Computed values

MgCdZn2O4 (Pm) (+2.4% uniaxial strain along [010]) was studied in PBE, where its E_strain equals 2.232 meV atom⁻¹ and its uniaxial tensile stress (negative in compression) equals 2.370 GPa.

Within PBEsol+D3(BJ), α-trimagnesium diantimonide is found to have a mean atomic volume of 25 A^3/atom. Experiment gives Mg3Sb2 (P-3m1) a volume of 26.18 Å³/atom (diffraction).

Within PBE, a 2D sheet of moly disulfide (-1.2% in-plane biaxial strain) is found to have a computed energy band gap of 1.8 eV.

Li₆Pb₅Al (P3m1) was studied in PBE, where its formation energy from the elements equals -0.2 eV per atom.

Within LDA, ScAu₂ (Fd3̄m) is found to have a mean atomic volume of 18 A^3/atom.

In2AlSb3 (I-4m2) was studied in PBEsol, where its D_calc equals 5.256 g/cm^3, its mean nearest-neighbour (NN) spacing equals 2.751 angstrom, its cell length a equals 4.525 angstrom, its length of lattice vector c equals 19.19 angstrom and its avg. NN distance at the Al site (4 neighbors) equals 2.696 angstrom.

A 2D sheet of Fe₂SbPSe₆ (+6% in-plane biaxial strain) was studied in PBEsol, where its density of states within about 0.2 eV of the Fermi energy equals 0.764 states/eV per atom, its DOS spin polarization near EF equals -82.42 %, its largest local magnetic moment (spin contribution) equals 0.879 Bohr magnetons, its E_strain equals 66.00 meV atom⁻¹ and its average in-plane stress (tensile positive) equals 4.539 N/m.

SnSSe (Cc) was studied in HSE06, where its computed energy band gap equals 2.5 eV. Experimentally, SnSSe (alloy, P-3m1) has a band gap of 1.59 eV (nanostructure, diffuse reflectance).

Within HSE06@PBE, ordered InGa₀.₅Al₀.₅O₃ (P6̄m2) (uniaxial strain ∥ [0001]: +1.6%) is found to have a computed energy band gap of 3.4 eV.

Within PBEsol, Cd₂SbTaAs₄ (Pmm2) is found to have a formation energy from the elements of 0.1 eV per atom.

ZnMn2O4 (Imma) (-1% biaxial strain in the (001) plane) was studied in LDA, where its total magnetic moment per atom equals 0.3 Bohr magnetons per atom.

Within PBEsol, cubic thorium(IV) oxide (+1% biaxial strain parallel to (001)) (remark: doubtful) is found to have a CBM effective mass of 1.42 m_0.

Within RPBE, Ta₂W₃ (Fmmm) (uniaxial strain ∥ [100]: -1%) is found to have a density of states within about 0.2 eV of the Fermi energy of 0.549 states/eV per atom.

SrYIr₄C₄ (F222) was studied in PBE, where its density of states within about 0.2 eV of the Fermi energy equals 0.441 states/eV per atom.

phosphorus(III) oxide (Pccn) was studied in PBEsol (remark: doubtful), where its mean atomic volume equals 15 A^3/atom. Measurements on P2O3 (P21/m) find a volume of 16.60 Å³/atom (diffraction).

MnAu (C2/m) (-0.5% biaxial strain in the (100) plane) was studied in PBEsol (remark: doubtful: a label or description may not fit the structure that was computed), where its length of lattice vector c equals 4.654 angstrom and its out-of-plane strain normal to (100) equals 0.492 %.

NbTi (Pm3̄m) was studied in PBE, where its mean atomic volume equals 17 A^3/atom.

Sc₆FeSb₂ (P6̄2m) (-3% biaxial strain parallel to (0001)) was studied in PBEsol, where its cell length a equals 7.334 angstrom, its length of lattice vector c equals 3.955 angstrom, its D_calc equals 5.130 g/cm^3, its mean nearest-neighbour (NN) spacing equals 2.759 angstrom, its shortest Fe–neighbor distance in the first coordination shell equals 2.604 angstrom and its maximum first-shell Fe–neighbour separation r_max equals 2.604 angstrom. Experiment gives unstrained Sc6FeSb2 (P-62m) a = 7.587, c = 3.937 Å (diffraction).

Within optB86b-vdW, tin(II) oxide (Pmn2₁) is found to have a lowest q = 0 optical phonon frequency ν_opt (minus sign if imaginary) of 96.58 cm⁻¹.

Within PBE+U, orthorhombic lithium copper vanadate is found to have a mean atomic volume of 11 A^3/atom. In the lab, LiCuVO4 (Imma) shows a volume of 10.26 Å³/atom (diffraction).

Within GW (G0W0 from PBE), β-stannous sulfide is found to have a computed energy band gap of 0.7 eV. Experimentally, SnS (Pnma) has a band gap of 1.01 eV (powder, diffuse reflectance spectroscopy).

SrAl2ZrO6 (P4/mmm) was studied in r2SCAN+rVV10, where its CBM effective mass equals 0.64 m_0.

Within PBE, CuAu-ordered GaAlN2 (P-4m2) is found to have a harmonic mean of the directional hole effective masses of 0.497 m_0.

Cd4SSeTe2 (Pm) was studied in PBEsol, where its bulk modulus equals 47 GPa.

Within PBE, ScVAs₂ (R3̄m) (+0.8% biaxial strain parallel to (0001)) is found to have a total magnetic moment per atom of 0.4 Bohr magnetons per atom.

Within PBE+D3, t-tellurium (uniaxial strain ∥ [112̄0]: +2%) is found to have an E_strain of 1.135 meV atom⁻¹ and a uniaxial tensile stress (negative in compression) of 0.518 GPa.

Ga₅AlBi₆ (Cm) was studied in PET-OMat-S (machine-learned potential), where its bulk modulus equals 36 GPa.

Within PBEsol, Os₄HgPb (P6̄m2) is found to have a density of states within about 0.2 eV of the Fermi energy of 1.242 states/eV per atom, a DOS spin polarization near EF of 3.33 % and a largest local magnetic moment (spin contribution) of 0.613 Bohr magnetons.

TiSb (P63/mmc) was studied in PET-OMat-S (machine-learned potential), where its mean atomic volume equals 22 A^3/atom.

TaVO₅ (P2₁/m) (+3% biaxial strain parallel to (010)) was studied in r2SCAN, where its mean atomic volume equals 13 A^3/atom. Experimentally, unstrained TaVO5 (Pnma) has a volume of 16.19 Å³/atom (diffraction).

ordered Zn₀.₅Hg₀.₅S₀.₇₅Se₀.₂₅ (Pmm2) (uniaxial strain ∥ [100]: -0.8%) was studied in HSE06@PBE, where its computed smallest valence-to-conduction band gap at the same k-point equals 1.197 eV.

Sc₆InN₇ (R3̄m) (-3% biaxial strain parallel to (0001)) was studied in PBEsol, where its out-of-plane strain normal to (0001) equals 1.488 %.